PBE run on Zr2TaNbN4 in P2/m, under 8 GPa finished: lattice constant a = 5.463 Å, unit cell dimension b = 3.154 Å, length of lattice vector c = 5.438 Å, ρ_calc = 9.633 g cm⁻³, average nearest-neighbour interatomic distance = 2.209 Å, ⟨d⟩ from the Zr site to its 6 NNs = 2.248 Å
WC run on HgS in P6_3mc, (0001) in-plane biaxial strain of +2.25% finished: strain energy per atom = 7.060 meV atom⁻¹, average of the two in-plane principal stresses (tension taken as positive) = 1.948 GPa
PET-MAD-S 1.6 (machine-learned potential) run on Ga6PAs2Sb3 in Pm, cell parameters taken from In6PAs2Sb3 finished: B0 = 24 GPa
PBEsol run on AgIn in P3m1, [0001] axis strained uniaxially by -0.8% finished: atomic volume = 20 A^3/atom
LAK run on Ca3AsSb in Pmm2, (001) in-plane biaxial strain of +1% finished: strain energy per atom = 1.638 meV atom⁻¹, average of the two in-plane principal stresses (tension taken as positive) = 0.670 GPa
LDA run on CuPdOSe in Cm finished: ρ_calc = 7.995 g cm⁻³, average nearest-neighbour interatomic distance = 2.052 Å, lattice constant a = 5.283 Å, unit cell dimension b = 3.039 Å, length of lattice vector c = 7.079 Å, conventional unit-cell parameter β = 104.5 degrees
WC run on YNbO2S2 in P-4m2 (remark: doubtful: the gap is so narrow that the bands may be crossed or inverted) finished: calculated bandgap energy = 0.1 eV
r2SCAN run on Al3NAs2 in I-4m2 finished: ΘD (elastic) = 485.4 K
SevenNet-l3i5 (machine-learned potential) run on ScAl3B2N6 in P3m1, under 4 GPa finished: atomic volume = 10 A^3/atom
PBE+D3(BJ) run on Cs2NaAuCl6 in I4/mmm, +1.2% biaxial strain in the (110) plane finished: conduction-band effective mass = 1.55 m0
PBE run on ordered VSe1.5Te0.5, 2D slab finished: lattice constant a = 3.406 Å, unit cell dimension b = 5.888 Å, average nearest-neighbour interatomic distance = 2.536 Å, thickness d from the bottommost to the topmost atom = 3.444 Å, shortest center-to-vertex distance in the Te coordination polyhedron = 2.721 Å, distance from tellurium to the furthest atom in its first coordination sphere = 2.722 Å
LDA run on W2SSeTe2 in P3m1 finished: atomic volume = 21 A^3/atom
PBE run on WN in P6_3/mmc finished: ρ_calc = 15.96 g cm⁻³, average nearest-neighbour interatomic distance = 2.180 Å, lattice constant a = 2.859 Å, length of lattice vector c = 11.63 Å, ⟨d⟩ from the W site to its 6 NNs = 2.200 Å; vs lab value: WN (phase not stated): density 15940 kg/m³
PBE run on Sr2CuWO6 in Fm-3m finished: atomic volume = 13 A^3/atom; vs lab value: Sr2CuWO6 (I4/m): volume 12.32 Å³/atom (diffraction)
r2SCAN run on Sn2Si4CGe5 in P3m1 finished: E_f = 0.3 eV atom⁻¹
PBE run on Li2BiNbO6 in R-3, (0001) in-plane biaxial strain of -1% finished: lattice constant a = 5.213 Å, length of lattice vector c = 14.59 Å, ρ_calc = 5.974 g cm⁻³, average nearest-neighbour interatomic distance = 1.974 Å, shortest center-to-vertex distance in the Bi coordination polyhedron = 2.131 Å, distance from bismuth to the furthest atom in its first coordination sphere = 2.131 Å
r2SCAN+D3(BJ) run on ordered Zr0.5Ti0.5Cl4 in P2, (001) in-plane biaxial strain of +1.5% (remark: doubtful) finished: conduction-band effective mass = 5.94 m0
TPSS run on Ag2CuSn in Pmm2, -1% uniaxial strain along [001] finished: electronic density of states near the Fermi level (within about 0.2 eV) = 0.263 states/eV per atom
revTPSS run on Fe3Co2Pd in P4/mmm finished: atomic volume = 12 A^3/atom
PET-MAD-S 1.6 (machine-learned potential) run on delta′-NbN in P63/mmc (remark: without LO-TO splitting) finished: highest phonon wavenumber at q = 0 (without LO–TO splitting) = 663 1/cm
PBE+D3(BJ) run on BiTaSe4 in P2/m finished: atomic volume = 25 A^3/atom
r2SCAN run on antifluorite K2Se in Fm-3m finished: melting temperature Tm = 977.2 K; vs lab value: melting point 800 °C
PBE run on GaP finished: atomic volume = 21 A^3/atom; vs lab value: volume 20.24 Å³/atom (diffraction)
GW (G0W0@LDA) run on TiO2 in P42/nmc, on the lattice of ZrO2 finished: calculated Eg (direct) = 3.183 eV; vs lab value: unstrained TiO2 (anatase, I41/amd): smallest direct gap 3.5 eV